DFT results

compound & space group & case & theory & remark & result & expt. \\
\hline
Cd$_{4}$S$_{6}$SeZn$_{3}$ & R3m & -1% biaxial strain in the (0001) plane & HSE06 hybrid DFT & - & frequency of the lowest Γ-point optical mode (negative values denote imaginary frequencies) 25.41 1/cm & - \\
F$_{4}$MgTl$_{2}$ & I4/mmm & - & HSEsol & - & frequency of the lowest Γ-point optical mode (negative values denote imaginary frequencies) 34.77 1/cm & - \\
GeIn$_{2}$S & I$\bar{4}$2d & - & DFT (PBEsol) & - & heat of formation -0.21 eV atom⁻¹ & - \\
IrPt$_{5}$ & P4/mmm & - & vdW-DF3-opt2 & - & cell volume per atom 15.2 Å^3/atom & - \\
InAlTe2 & Cc & - & DFT (PBEsol) & without LO-TO splitting & highest phonon wavenumber at q = 0 (without LO–TO splitting) 321 1/cm & - \\
SrCuGa & P63/mmc & - & DFT (PBEsol) & - & compression modulus 49 GPa & - \\
Al$_{2}$CuTi$_{3}$ & P2/m & - & PET-OMat-S (machine-learned potential) & - & Voigt–Reuss–Hill shear modulus 50.14 GPa; polycrystalline Young's modulus (Hill) 131.0 GPa; ν$_{VRH}$ 0.306; speed of sound (longitudinal, polycrystalline) 6.217 km s⁻¹; transverse sound velocity v$_{t}$ of the polycrystalline aggregate 3.287 km s⁻¹; Debye temperature from elastic wave velocities 438.1 K & - \\
Al$_{7}$As$_{2}$P$_{3}$Sb$_{2}$ & R3m & - & PET-OMat-S (machine-learned potential) & - & compression modulus 64 GPa & - \\
Ca$_{4}$CdSe$_{6}$Sr & C2/m & - & r2SCAN meta-GGA & - & cell volume per atom 26.4 Å^3/atom & - \\
Ruddlesden-Popper Ba$_{2}$O$_{4}$Zr & - & - & PET-MAD-S 1.6 (machine-learned potential) & - & cell volume per atom 16.9 Å^3/atom & volume = 17.16 Å³/atom (diffraction) \\
Ba3SrGe2S8 & Pm & on the lattice of Ba3SrGe2Se8 & r2SCAN+D3(BJ)-ATM & - & theoretical minimum direct band gap 2.861 eV & - \\
Ge$_{5}$SiW$_{3}$ & C2 & +5.4% shear strain between [001] and [010] & r2SCAN+D3(BJ) & - & ΔE vs. the undeformed cell 15.26 meV per atom; shearing stress 6.224 GPa & - \\
CoLa$_{2}$Sn & R3m & -1.6% biaxial strain in the (11-20) plane & PBEsol+DMFT & - & largest long-lived d-shell local moment in the paramagnetic state 0.282 μ_B; largest instantaneous d-shell magnetic moment 1.512 μ_B; effective mass enhancement 1.228 & - \\
IrN$_{2}$ & P2$_{1}$/c & -2.4% biaxial strain in the (010) plane & r2SCAN meta-GGA & - & frequency of the lowest Γ-point optical mode (negative values denote imaginary frequencies) 183.6 1/cm & - \\
As$_{2}$HgSn & I$\bar{4}$2d & - & mBEEF & - & cell volume per atom 28.4 Å^3/atom & - \\
ordered Mg$_{0.25}$Zn$_{0.75}$SiO$_{3}$ & C2 & - & r2SCAN meta-GGA & - & mass per unit volume 3.130 g cm⁻³; mean nearest-neighbour distance 1.682 Å; unit cell dimension a 10.87 Å; unit cell dimension b 10.86 Å; unit cell dimension c 5.457 Å; lattice parameter β (conventional cell) 120.1 ° & - \\
Ca2Al2Se5 & P-3m1 & +1.5% biaxial strain in the (0001) plane, other dimensions held & r2SCAN+D3(BJ) & - & ΔE vs. the undeformed cell 4.018 meV per atom; mean in-plane normal stress in the tension-positive convention 1.618 GPa & - \\
Br$_{4}$FLi$_{5}$ & R$\bar{3}$m & - & DFT (PBEsol) & - & conduction-band effective mass 0.60 m₀ & - \\
CuHfSn & P6$_{3}$mc & - & HSE06 hybrid DFT & - & frequency of the lowest Γ-point optical mode (negative values denote imaginary frequencies) 89.59 1/cm & - \\
MnCo2S4 & P-1 & - & DFT (PBEsol) & not the ground state & mass per unit volume 5.382 g cm⁻³; mean nearest-neighbour distance 2.202 Å; unit cell dimension a 5.755 Å; unit cell dimension b 5.892 Å; unit cell dimension c 6.515 Å; average nearest-neighbor distance at the 6-coordinate Co site 2.251 Å & - \\
Al$_{5}$Ir$_{3}$ & P2/m & on the lattice of Ag3Al5 & vdW-DF2 & - & density of states within about 0.2 eV of the Fermi energy 0.377 states/eV per atom & - \\
SbSc$_{2}$Se & P4/mmm & - & DFT-LDA & - & heat of formation -1.39 eV atom⁻¹ & - \\
CaPdSn & P4/nmm & on the lattice of CaNiSn & HSE06 hybrid DFT & - & theoretical bandgap 0.00 eV & - \\
ordered In$_{0.6}$Ga$_{0.4}$As$_{0.2}$Sb$_{0.8}$ & R3m & - & DFT-LDA & without LO-TO splitting & highest phonon wavenumber at q = 0 (without LO–TO splitting) 243 1/cm & - \\
FeRuSnZr & F$\bar{4}$3m & - & DFT-LDA & - & theoretical bandgap 0.00 eV & - \\
Se$_{3}$Y$_{2}$ & Fddd & on the lattice of Y2S3 & HSE06 hybrid DFT & - & mean nearest-neighbour distance 2.777 Å; average nearest-neighbor distance at the 4-coordinate Se site 2.795 Å & - \\
ordered ZnS$_{0.8}$Te$_{0.2}$ & I$\bar{4}$ & - & PET-OMat-S+D3(BJ) (machine-learned potential) & - & Voigt–Reuss–Hill shear modulus 30.51 GPa; polycrystalline Young's modulus (Hill) 79.71 GPa; C$_{11}$ 102.5 GPa; C$_{12}$ 47.16 GPa; C$_{13}$ 56.16 GPa; C$_{33}$ 93.21 GPa & - \\
InNi$_{6}$Sb & P$\bar{6}$m2 & - & DFT-LDA & - & density of states within about 0.4 eV of the Fermi energy 0.822 states/eV per atom; mixing energy relative to Ni$_{3}$In and Ni$_{3}$Sb in the P63/mmc structure -26.57 meV per atom & - \\
AlAuPdZr & F$\bar{4}$3m & - & DFT (PBEsol) & - & density of states within about 0.2 eV of the Fermi energy 0.449 states/eV per atom; average Fermi velocity 5.677 10⁵ m/s; Voigt–Reuss–Hill shear modulus 11.41 GPa; polycrystalline Young's modulus (Hill) 33.45 GPa; free-carrier plasma energy averaged over all directions 4.904 eV; direction-averaged ρλ 12.75 10⁻¹⁶ Ω m² & - \\
Ge$_{2}$PtSiSr & I4mm & - & SevenNet-0 (machine-learned potential) & without LO-TO splitting & highest phonon wavenumber at q = 0 (without LO–TO splitting) 350 1/cm & - \\
ordered Cd$_{0.2}$Hg$_{0.8}$Se$_{0.8}$Te$_{0.2}$ & I$\bar{4}$m2 & - & Stillinger-Weber (force field) & - & Voigt–Reuss–Hill shear modulus 19.13 GPa; polycrystalline Young's modulus (Hill) 50.80 GPa; C$_{11}$ 74.82 GPa; C$_{12}$ 31.32 GPa; C$_{13}$ 40.05 GPa; C$_{33}$ 70.13 GPa & - \\
Ni$_{6}$TaV & Cmmm & +3% uniaxial strain along [100] & r2SCAN meta-GGA & - & cell volume per atom 11.6 Å^3/atom & - \\